DFT results

When Ag2ZnCl4 in I-4 is calculated with r2SCAN+D3(BJ), the calculated width of the largest electronic gap close to EF is 2.681 eV and the calculated electronic gap between occupied and empty levels is 2.681 eV.
We ran r2SCAN+rVV10 on a (010)-oriented surface of ordered Sn0.5Si0.5O2 in Cmmm, orthorhombic (12.9 Å thick film) and found that its E_vac − E_VBM is 7.58 eV.
When a 2D form of ReTe2 in P-1, triclinic (1 ML) is calculated with rVV10, the reciprocal of the direction-averaged inverse hole effective mass is 1.022 m₀.
When a (110)-oriented surface of HfRhNiSn in F-43m, cubic (9.0 Å thick film) is calculated with OFR2, the workfunction is 4.11 eV.
When a (110)-oriented surface of Y2SiSe in I41/amd, tetragonal (8.1 Å thick film) is calculated with r2SCAN+SOC (remark: doubtful), the electronic density of states near the Fermi level (within about 0.2 eV) is 0.337 states/eV per atom.
When Si substituting for Sb in Sn2Sb2Se5 in P-3m1 (1 in 8) is calculated with SevenNet-l3i5 (machine-learned potential) (remark: doubtful: it includes the strain energy of another functional's geometry), the energy of substitution is 0.71 eV.
When a (010)-oriented surface of TaNbMoP3 in Cm, monoclinic (6.5 Å thick film) is calculated with DFT (r2SCAN), the γ_surf is 2.50 J m-2.
When Cs2UBr6 in Fm-3m, cubic is calculated with PBEsol+SOC (remark: doubtful), the electronic density of states near the Fermi level (within about 0.2 eV) is 0.708 states/eV per atom.
When TaSi2C3 in P3m1, trigonal is calculated with DFT (LDA), the electronic density of states near the Fermi level (within about 0.2 eV) is 0.477 states/eV per atom.
When Ti3Co2Cu3 in P-62m, hexagonal is calculated with hybrid DFT (HSE06), the calculated band gap Eg is 0.00 eV.
When the (010) surface of Na2CrF4 in P21/c (9.4 Å film) is calculated with r2SCAN+rVV10, the E_vac − E_VBM is 2.81 eV.
We ran SOGGA on a substitutional niobium impurity at the hafnium site in Hf2Cr3Si in P63/mmc, hexagonal (1-in-12 replacement) and found that its electronic density of states near the Fermi level (within about 0.4 eV) is 0.886 states/eV per atom.
We ran MACE-MPA-0 (machine-learned potential) on neutral interstitial lithium in ordered In0.375Ga0.625P in Amm2, orthorhombic (32-atom supercell, elemental reference states) and found that its formation energy is -0.07 eV.
When a (100)-oriented surface of AcOBr in P4/nmm, tetragonal (4.3 Å thick film) is calculated with DFT-PBEsol, the conduction band minimum below the vacuum level is 2.42 eV.
We ran hybrid DFT (HSE06) on Sb substituting for Nb in Nb4O5 in P42/nmc (1 in 16) and found that its energy of substitution is 4.31 eV.
When a (110)-oriented surface of Cs2TlRuF6 in Fm-3m, cubic (13.0 Å thick film) is calculated with mBEEF, the net spin moment is 0.10 μ_B/atom.
We ran DFT-PBEsol on W substituting for V in Nb2VRh in P42/mmc (1 in 8) and found that its electronic density of states near the Fermi level (within about 0.4 eV) is 1.027 states/eV per atom.
When Pd20Ag3Au in I4/mmm, tetragonal is calculated with HSE03 (remark: doubtful: it includes the strain energy of another functional's geometry), the mixing energy relative to Pd5Au and Pd5Ag in the P4/mmm structure is -2.514 meV atom⁻¹.
When N substituting for O in Zr2O in P-3m1 (1 in 9) is calculated with DFT (LDA) (remark: doubtful: it includes the strain energy of another functional's geometry), the energy of substitution is 1.54 eV.
We ran EAM (force field) on Zr3Fe2Au in P4/mmm, tetragonal (remark: without LO-TO splitting) and found that its highest Γ-point phonon frequency is 236 cm-1.
We ran vdW-DF on CaCl2 in P42/mnm and found that its volume per atom is 30.3 Å^3/atom. Experiment gives CaCl2 (Pnnm) a volume of 28.09 Å³/atom (diffraction).
When a substitutional selenium impurity at the phosphorus site (site 4 of 4) in In2Ga3P4Sb in Cm, monoclinic (1-in-12 replacement) is calculated with optB88-vdW (remark: doubtful: it includes the strain energy of another functional's geometry), the energy of substitution is 0.18 eV.
When TiMoS2Se2 in Pm, monoclinic is calculated with rVV10, the electronic density of states near the Fermi level (within about 0.4 eV) is 0.285 states/eV per atom.
When LuOBr in R-3m, rhombohedral is calculated with r2SCAN+D4, the me* is 1.32 m₀.
When a substitutional gallium impurity at the aluminum site in Sc2ZnAl2 in P4/mbm, tetragonal (1-in-16 replacement) is calculated with hybrid DFT (HSE06), the electronic density of states near the Fermi level (within about 0.4 eV) is 0.368 states/eV per atom.
We ran DFT-PBEsol on the (11-20) surface of LaYAsSb in R3m (4.3 Å film) and found that its γ_surf is 0.99 J m-2.
We ran PET-OMat-S (machine-learned potential) on a neutral silicon-on-platinum antisite in PtNi2Si3 in R3m, rhombohedral (24-atom supercell, elemental reference states) and found that its formation energy is 0.65 eV.
When a (11-20)-oriented surface of La2Sc3 in R-3m, rhombohedral (6.8 Å thick film) is calculated with HSEsol, the calculated band gap Eg is 0.00 eV.
We ran PBEsol+DMFT on a (001)-oriented surface of YRh4Ge2 in P42/mnm, tetragonal (3.8 Å thick film) and found that its calculated band gap Eg is 0.00 eV.
When a (001)-oriented surface of ScTiNi in Pnma, orthorhombic (14.7 Å thick film) is calculated with vdW-DF-cx, the electronic density of states near the Fermi level (within about 0.2 eV) is 1.066 states/eV per atom.
We ran BLYP on a substitutional phosphorus impurity at the selenium site in chalcopyrite AgAlSe2 (1-in-16 replacement) (remark: doubtful: it includes the strain energy of another functional's geometry) and found that its energy of substitution is 1.47 eV.
We ran MACE-MPA-0 (machine-learned potential) on a (010)-oriented surface of HfVO4 in P2/c, monoclinic (15.3 Å thick film) and found that its γ_surf is 0.50 J m-2.